Computed values

| crystal | space group | case | expt. | method | result |
|---|---|---|---|---|---|
| TlZnB5O10 | P2_1/c | - | - | HSE06 | theoretical E_g 3.4 eV |
| Mo2NiPt3 | Pmmn | - | - | r²SCAN | rigidity modulus 125 GPa; Young's modulus (Y) 326 GPa |
| CsCuHfTe3 | Cmcm | (011) surface plane | - | r2SCAN+rVV10 | surface formation energy 0.4 J m-2 |
| Si27O52 | C2 | - | - | HSE06 | theoretical E_g 5.7 eV |
| La2Ru2Sn | C2/c | - | - | r²SCAN | net spin moment 0.0 Bohr magnetons per atom |
| InGa2P3 | Cc | start: r²SCAN | - | GW (G0W0@r2SCAN) | theoretical E_g 2.2 eV |
| Lu2UHfO8 | I-4m2 | - | - | HSE06 | theoretical E_g 3.1 eV |
| SrMnTeO6 | P312 | - | - | r²SCAN | volume 13 Å³/atom |
| WRu2Zn | Fm-3m | - | - | PBEsol | formation enthalpy -0.1 eV/atom |
| TiMnCo | Imma | - | - | r²SCAN | mass density 6.62 g/cm3; energy above the lowest-energy combination of other phases 44 meV/atom; cohesion energy 4.47 eV/atom; Fermi-level density of states 0.54 per eV per atom |
| Hg2Mo3I7Br | P-1 | - | - | r2SCAN+rVV10 | particle elongation (Gibbs–Wulff construction) 1.09; particle flatness (Wulff model) 1.38; percentage of total facet area from the dominant form in the equilibrium morphology 30 %; mean surface energy of the equilibrium morphology 0.18 J m-2; nanoparticle formation energy (size 5 nm) -0.380 eV/atom; particle sphericity from the Wulff construction 0.89 |
| KBa2O(AsO4) | I4/mcm | (112) surface | - | r²SCAN | valence band maximum below the vacuum level 2.5 eV |
| CsRu2Sb2 | I4/mmm | (001) surface plane | - | r2SCAN+rVV10 | surface formation energy 0.4 J m-2 |
| Nb2Se9 | P-1 | - | - | r2SCAN+rVV10 | volume 26 Å³/atom |
| Na2Li7Mg3Au6In3Sn3 | P3m1 | - | - | r2SCAN+rVV10 | formation enthalpy -0.4 eV/atom |
| Nb2O5 | P4/n | - | Nb2O5 (orthorhombic, Pbam): band gap = 3.5 eV | HSE06 | theoretical E_g (direct) 3.97 eV |
| Cs2HfTe3 | Cmcm | - | - | r2SCAN+rVV10 | net spin moment 0.0 Bohr magnetons per atom |
| ZnSnF4 | C2/c | - | - | a fit to the RPA's screening (on r2SCAN's bands) | inverse screening length 1.34 Å⁻¹ |
| MgZn2N2 | P-3m1 | (0001) surface plane | - | r²SCAN | valence band maximum below the vacuum level 3.6 eV |
| Ti2Si2AsTe | P4mm | - | - | r²SCAN | volume 17 Å³/atom |
| Lu7GeNb7WO32 | P1 | - | - | r²SCAN | rigidity modulus 61 GPa; Young's modulus (Y) 160 GPa |
| TaIrSn | P-4m2 | - | - | r²SCAN | net spin moment 0.0 Bohr magnetons per atom |
| ordered Ge0.5Si0.5Te | P6_3mc | (0001) surface plane | - | r²SCAN | surface formation energy 0.0 J m-2 |
| ZnInSnN3 | Cc | - | - | HSE06 | theoretical E_g 1.1 eV |
| ZrTaOs2 | Fm-3m | - | - | r2SCAN+rVV10 | net spin moment 0.0 Bohr magnetons per atom |
| digallium trisulfide | P4_2nm | - | Ga2S3 (Cc): volume = 21.34 Å³/atom (294 K, diffraction) | HSEsol | volume 25 Å³/atom |
| tantalum(IV) telluride | R3m | - | - | r2SCAN+rVV10 | formation enthalpy -0.4 eV/atom |
| ZnBe3Te4 | I-42m | - | - | r²SCAN | bulk modulus K 57 GPa |
| K2Hf4Zr2C3O6 | C2/m | compare: mixture | - | RPBE | V_0 (RPBE) 15.15 Å³/atom; RPBE formation energy -2.007 eV/atom |
| Al12O17 | P6_3/mmc | - | - | r²SCAN | formation enthalpy -3.1 eV/atom |
| V4Os | R-3m | - | - | r²SCAN | formation enthalpy -0.4 eV/atom |
| Fe4Si | R-3m | - | - | r²SCAN | net spin moment 1.9 Bohr magnetons per atom |